compound	symmetry	system	method	remark	result	experiment
tetragonal AlMg5Pd	P4/mmm	-	r2SCAN meta-GGA	-	crystallographic density Dx 2.985 g/cm^3; mean nearest-neighbor separation 2.789 Å; a 4.489 Å; unit-cell edge length c 7.038 Å; ⟨dNN⟩ (Al site, 12-fold coordination) 3.075 Å	-
rhombohedral ordered Sr0.5Ca0.5O	R-3m	-	DFT (PBEsol)	-	me* 0.52 m0	-
B2Se2ClF	Amm2	-	rVV10	-	volume 22.8 Å^3/atom	-
chloromagnesite (magnesium chloride)	-	-	DFT-LDA	-	enthalpy of formation -2.21 eV per atom	formation enthalpy = -641.7 kJ/mol (298 K, reviewed thermochemical data)
ZB indium phosphide	-	uniaxially strained by +0.8% along [110]	DFT (PBEsol)	without LO-TO splitting	highest Γ-point phonon frequency 296 cm⁻¹	unstrained InP (zincblende, F-43m): highest zone-centre phonon = 308.2 cm⁻¹ (4.2 K, quoted from earlier work)
rutile MoO2	P42/mnm	+1.2% shear strain between [110] and [001]	r2SCAN meta-GGA	-	mean nearest-neighbor separation 1.998 Å; min. O–1NN distance 1.998 Å; longest O–neighbour distance in the first coordination sphere 2.050 Å	-
K2SrTa2O7	I4/mmm	at 3 GPa	DFT-LDA	-	volume 13.4 Å^3/atom	K2SrTa2O7 (I4/mmm) at ambient pressure: volume = 14.42 Å³/atom (diffraction)
hexagonal Fe3Mn	P63/mmc	-	HSE06 hybrid DFT	-	near-Fermi-level density of states (DOS, window half-width ≈ 0.2 eV) 0.450 states/eV per atom; spin polarisation near the Fermi level -44.01 %; maximum spin magnetic moment on a single atom 4.117 μB	-
tetragonal O8ScV2Y	I-4m2	-	HSE06 hybrid DFT	-	calculated Eg 4.28 eV	-
CaLa2TiO6	R3	-	r2SCAN meta-GGA	doubtful	volume 13.6 Å^3/atom	-
orthorhombic strontium hydride	Pnma	in the unit cell of CaH2	r2SCAN meta-GGA	-	mean nearest-neighbor separation 2.305 Å; ⟨dNN⟩ (Sr site, 9-fold coordination) 2.401 Å	-
tetragonal KLiMoO4	I-4	-	DFT-LDA	-	volume 17.7 Å^3/atom	-
rhombohedral Cd4S6SeZn3	R3m	at 3 GPa	DFT (PBEsol)	-	volume 21.8 Å^3/atom	-
MgZnO2	R3m	-	DFT (PBEsol)	without LO-TO splitting	highest Γ-point phonon frequency 542 cm⁻¹	-
cubic Co2InTa	Fm-3m	in the unit cell of TaRu2In	HSE06 hybrid DFT	-	near-Fermi-level density of states (DOS, window half-width ≈ 0.2 eV) 0.382 states/eV per atom; spin polarisation near the Fermi level -48.90 %; maximum spin magnetic moment on a single atom 1.668 μB	-
cubic zinc oxide	F-43m	uniaxially strained by -2.4% along [001]	HSE06 hybrid DFT	-	wavenumber of the lowest-lying optical phonon at the Brillouin zone centre (negative if imaginary) 378.9 cm⁻¹	-
tetragonal TiV3	P4/nmm	-	HSEsol	-	volume 13.7 Å^3/atom	-
ZnHfO3	R3c	+1.5% uniaxial strain along [1-100]	DFT (PBEsol)	doubtful: two programs disagree under PBEsol	static dielectric constant 31.5	-
tetragonal Ga2MgSrZn	I-4m2	-	WC	-	near-Fermi-level density of states (DOS, window half-width ≈ 0.2 eV) 0.391 states/eV per atom	-
monoclinic Cr2N6Ti3V	C2/m	-	HSE06 hybrid DFT	-	calculated Eg 0.00 eV	-
trigonal F2HNa3	P-3m1	-	SOGGA11	-	wavenumber of the lowest-lying optical phonon at the Brillouin zone centre (negative if imaginary) 102.9 cm⁻¹	-
tetragonal RhScTi	P4/nmm	-	r2SCAN meta-GGA	-	enthalpy of formation -0.65 eV per atom	-
tetragonal CdPt2Sc	I-4m2	in the unit cell of ScPt2In	HSE06 hybrid DFT	-	near-Fermi-level density of states (DOS, window half-width ≈ 0.2 eV) 0.310 states/eV per atom; mean Fermi speed 6.685 10⁵ m/s	-
tetragonal BeCu2I4	I-42m	-	SCAN	doubtful: it includes the strain energy of another functional's geometry	enthalpy of formation -0.51 eV per atom	-
triclinic As3Cd2PPbSn	P1	-	DFT-LDA	-	volume 27.0 Å^3/atom	-
tetragonal Au2CrPd	P4/mmm	-	MACE-MPA-0 (machine-learned potential)	-	bulk modulus K 140 GPa	-
cubic MoNb6Pt	Pm-3	-	HSE06 hybrid DFT	-	enthalpy of formation -0.27 eV per atom	-
tetragonal Ag2PbS4Zn	I-4	-	DFT-LDA	doubtful: it includes the strain energy of another functional's geometry	enthalpy of formation -0.31 eV per atom	-
B20 nickel monosilicide	P213	uniaxially strained by +2.4% along [111]	HSEsol	-	calculated Eg 0.00 eV	unstrained NiSi (Pnma): band gap = 0 eV (a metal, no gap)
orthorhombic ordered Mg0.75Cd0.25Se	Cmmm	-	DFT (PBEsol)	-	enthalpy of formation -1.05 eV per atom	-
rhombohedral ordered In0.25Al0.75As0.25Sb0.75	R3m	-	DFT (PBEsol)	-	elastic stiffness constant C44 24.37 GPa; Poisson's ratio (Voigt–Reuss–Hill average) 0.282; empirically estimated Vickers hardness 4.099 GPa; polycrystalline longitudinal sound velocity 4.417 km s⁻¹; polycrystalline transverse sound velocity 2.434 km s⁻¹; Debye temperature from elastic constants 263.4 K	-
rhombohedral tin nitride	R-3m	-	PET-OMAD-S (machine-learned potential)	without LO-TO splitting	highest Γ-point phonon frequency 645 cm⁻¹	-